RbKMg2P2 (space group P4mm) / HLE17 / computed bandgap 2.44 eV
MgZn2O3 (space group I4/mmm, no. 139), at 3 GPa / evGW@r²SCAN / computed bandgap 4.55 eV; vs lab value: MgZn2O3 (alloy, P63mc): band gap 3.99 eV (film, optical transmission)
monoclinic ZrO2 (space group P2_1/c, no. 14), uniaxial [010] strain of -3.6%, laterally clamped / evGW0@r²SCAN / computed bandgap 5.86 eV; vs lab value: unstrained ZrO2 (P21/c): band gap 5.5 eV
Cs2PoBrCl5 (space group I4mm, no. 107), biaxially strained by +1% in the (100) plane / HSE / computed bandgap 3.92 eV
HfV2SiC4 (space group P3m1, no. 156) / GGA-PBEsol / computed bandgap 0.00 eV
rhombohedral Al4C3, uniaxial [11-20] strain of +3%, laterally clamped / evGW0@r²SCAN / computed bandgap 1.83 eV; vs lab value: unstrained Al4C3 (R-3m): band gap 2.3 eV (single crystal, optical absorption)
LaPt2Ge2 (space group I4/mmm, no. 139) / HSE12 / computed bandgap 0.00 eV; vs lab value: LaPt2Ge2 (P21/c): band gap 0 eV (a metal, no gap)
RbF2 (space group I4/mmm, no. 139), uniaxial [100] strain of +3% / HSE / computed bandgap 0.00 eV